Calculated properties

| formula | space group | case | theory | remark | result | measured |
|---|---|---|---|---|---|---|
| Na$_{2}$MgSn | P6$_{3}$/mmc, No. 194 | +1.5% biaxial strain in the (0001) plane | PBEsol | - | lowest optical phonon at the zone centre (negative if imaginary) 47.54 cm⁻¹ | - |
| LuS (lutetium monosulfide) | P6$_{3}$/mmc, No. 194 | - | revPBE | - | density of states within about 0.2 eV of the Fermi level 0.575 states/eV per atom; mean Fermi velocity 4.695 10⁵ m/s | - |
| CoNiSi$_{4}$ | R-3m, No. 166 | -1% biaxial strain in the (0001) plane | PBEsol | - | volume 12.5 Å³/atom | - |
| In$_{3}$P$_{2}$As | I-4m2, No. 119 | - | PBE+D4 | - | lowest optical phonon at the zone centre (negative if imaginary) 50.27 cm⁻¹ | - |
| Ti$_{7}$C$_{3}$N$_{4}$ | I4mm, No. 107 | - | GFN1-xTB (tight binding) | - | volume 9.5 Å³/atom | - |
| Al$_{3}$PAs$_{2}$ | Imm2, No. 44 | - | HSE06+D4 | - | calculated smallest direct gap 2.289 eV | - |
| LaBiGa$_{2}$O$_{6}$ | P4/mmm, No. 123 | - | PBE | - | bulk modulus 173 GPa | - |
| HfTaC$_{2}$ | P4/mmm, No. 123 | - | revPBE | - | lowest optical phonon at the zone centre (negative if imaginary) 153.7 cm⁻¹ | - |
| GaAlN$_{2}$ | P4/mmm, No. 123 | on the lattice of ScAlN2 | PBEsol | - | mean distance to the nearest neighbour 2.145 Å; mean distance from the Ga site to its 6 nearest neighbours 2.148 Å | - |
| YSc3BN5 | R3m | - | PET-MAD-S 1.6 (machine-learned potential) | - | formation energy -1.30 eV/atom | - |
| W2TiIrO8 | Cmm2 | - | PET-OMat-S (machine-learned potential) | doubtful: it relaxed to a cell whose proportions differ from the given one's by over 8% | lowest optical phonon at the zone centre (negative if imaginary) 131.9 cm⁻¹ | - |
| NiZnPb$_{2}$ | P-3m1, No. 164 | - | PBEsol | - | volume 20.7 Å³/atom | - |
| HfZr$_{2}$N$_{3}$ | I4/mmm, No. 139 | - | PBEsol | - | volume 11.6 Å³/atom | - |
| CsSe2O6 | Fd-3m | - | PBE | - | lowest optical phonon at the zone centre (negative if imaginary) -126.2 cm⁻¹ | - |
| Sr2TiHfO6 | I4/m | - | SevenNet-l3i5+D3(BJ) (machine-learned potential) | - | formation energy -3.35 eV/atom | - |
| Mo$_{4}$S$_{7}$Se | Cm, No. 8 | +0.8% biaxial strain in the (100) plane | PBE+D3(BJ) | - | energy relative to the unstrained cell 1.662 meV/atom; mean in-plane stress, positive in tension 2.120 GPa | - |
| Mo2CoS4 | C2/m | +0.5% biaxial strain in the (001) plane | GFN1-xTB (tight binding) | - | volume 16.1 Å³/atom | unstrained Mo2CoS4 (C2/m): volume = 15.82 Å³/atom (diffraction) |
| InGa$_{3}$N$_{4}$ | P3m1, No. 156 | - | PBE | - | lattice constant a 3.305 Å; lattice constant c 21.67 Å; density 6.158 g/cm³; mean distance to the nearest neighbour 1.985 Å; shortest distance from Ga to its first shell of neighbours 1.945 Å; longest distance from Ga to its first shell of neighbours 2.008 Å | - |
| WMoGe$_{2}$Si$_{2}$ | Amm2, No. 38 | +0.5% biaxial strain in the (001) plane | PBE | doubtful | density of states within about 0.2 eV of the Fermi level 0.150 states/eV per atom | - |
| w-boron nitride | - | - | PBEsol | - | mean electronic relative permittivity 4.649; long-wavelength refractive index (mean over directions) 2.156; birefringence (extraordinary less ordinary index) 0.037 | BN (hexagonal layered (hBN), P63/mmc): size of the birefringence = 0.9 (single crystal, at 250 nm, optically negative, imaging spectroscopic ellipsometry); BN (zincblende, F-43m): electronic permittivity = 4.5, refractive index = 2.117 (visible range) |
| Sr2TiNbO6 | P4/mmm | - | SevenNet-l3i5 (machine-learned potential) | - | bulk modulus 164 GPa | - |
| Nb$_{3}$TaO$_{8}$ | C222, No. 21 | +1.5% shear strain between [100] and [001] | PBEsol | - | density of states within about 0.4 eV of the Fermi level 0.202 states/eV per atom; energy relative to the unstrained cell 1.237 meV/atom; shear stress 3.151 GPa | - |
| Y5InN6 | P2/m | - | PBEsol | - | hole mass (harmonic mean over directions) 0.391 m_e | - |
| Ni$_{2}$GeSi | P2$_{1}$, No. 4 | -0.8% biaxial strain in the (001) plane | PBEsol | - | lattice constant a 4.550 Å; lattice constant b 4.489 Å; lattice constant c 4.657 Å; density 7.619 g/cm³; mean distance to the nearest neighbour 2.355 Å; shortest distance from Ni to its first shell of neighbours 2.329 Å | - |